Calculated properties

* Heusler GaCo2Fe, +1.6% biaxial strain in the (001) plane: optB86b-vdW magnetic moment 1.25 Bohr magnetons per atom; vs experiment: unstrained GaCo2Fe (Fm-3m): saturation moment per atom = 1.26 μB
* SnZn6O8 (Fm-3m): PBEsol average electron effective mass 0.20 m_0
* Al3InSb4 (Cm): HSE06 average volume per atom 30.7 Å^3/atom
* Rh2Ni (Immm): WC density of electronic states g(E) within roughly 0.2 eV on either side of the Fermi level 1.705 states/eV per atom, mean Fermi velocity ⟨v_F⟩ 2.690 10⁵ m/s
* SnAu2Ba2 (Immm), +3% biaxial strain in the (100) plane, other dimensions held: r2SCAN+SOC density of electronic states g(E) within roughly 0.2 eV on either side of the Fermi level 0.310 states/eV per atom, total energy per atom referenced to zero strain 15.41 meV per atom, average in-plane stress (tensile positive) 2.549 GPa
* wurtzite BeSe (P63mc), +1.5% shear strain between [1-100] and [11-20]: PBEsol calculated electronic band gap 3.05 eV; vs experiment: unstrained BeSe (F-43m): band gap = 4.2 eV
* GaCuLu (P63/mmc): vdW-DF-cx (remark: doubtful: it includes the strain energy of another functional's geometry) formation energy per atom -0.50 eV per atom
* NaH2N (Pmmn): r2SCAN average volume per atom 9.4 Å^3/atom; vs experiment: NaH2N (Fddd): volume = 11.79 Å³/atom (diffraction)
* CrTiC2 (R3m): PBEsol+DMFT maximum dynamically screened moment of a d shell in the paramagnetic state 0.067 μB, max. instantaneous d moment 1.829 μB, m*/m_band 1.113
* PtAgRbF6 (P312): PBEsol (remark: doubtful) average electron effective mass 5.01 m_0
* GaIrRuMg (F-43m): PBEsol (remark: without LO-TO splitting) maximum zone-center phonon frequency (no LO-TO splitting) 345 cm^-1
* Cd2HgZnS4 (Cm): Stillinger-Weber (force field) (remark: without LO-TO splitting) maximum zone-center phonon frequency (no LO-TO splitting) 427 cm^-1
* AgCuAl2S4 (I-42m): PBEsol (remark: doubtful) direction-averaged optical dielectric constant 6.510, long-wavelength index of refraction (isotropic average) 2.551
* AlGaYN3 (P63mc): HSE06 calculated direct gap E_g,dir 3.327 eV
* Ni6Te3Se (R3): MACE-MPA-0 (machine-learned potential) c44 33.14 GPa, isotropic Poisson ratio (VRH) 0.312, speed of sound (longitudinal, polycrystalline) 4.096 km/s, transverse acoustic velocity v_T in polycrystalline form 2.140 km/s, Debye characteristic temperature from elastic data 277.1 K
* Pt2Mo-type Ni2V: PBEsol+SOC density of electronic states g(E) within roughly 0.2 eV on either side of the Fermi level 0.853 states/eV per atom
* PdAuY2 (Fm-3m): MS2 formation energy per atom -0.85 eV per atom
* IrNiHf2 (Fm-3m): LDA density of electronic states g(E) within roughly 0.2 eV on either side of the Fermi level 0.818 states/eV per atom
* Al4CuCoTa4 (Amm2): PBEsol+DMFT calculated electronic band gap 0.00 eV
* Ag3Ga (Pm-3m): LDA average volume per atom 15.8 Å^3/atom
* Al2ZnTi (I4/mmm): r2SCAN calculated density 4.436 g/cm3, mean nearest-neighbor separation 2.708 Å, unit-cell edge length a 3.830 Å, lattice constant c 8.536 Å, average Ti-site bond length (12 nearest neighbors) 2.814 Å
* Cu2VTeS3 (Cm), +1.5% biaxial strain in the (001) plane, other dimensions held: revTPSS density of electronic states g(E) within roughly 0.2 eV on either side of the Fermi level 0.562 states/eV per atom
* Fe6GaGe (P4/mmm): r2SCAN+rVV10 density of electronic states g(E) within roughly 0.2 eV on either side of the Fermi level 0.431 states/eV per atom, spin polarisation in the vicinity of the Fermi level 13.78 %, largest atomic spin magnetic moment 2.643 μB
* Mg2Zn2SeTe3 (R3m): r2SCAN+D3(BJ) m_h* (harmonic average over directions) 0.320 m_0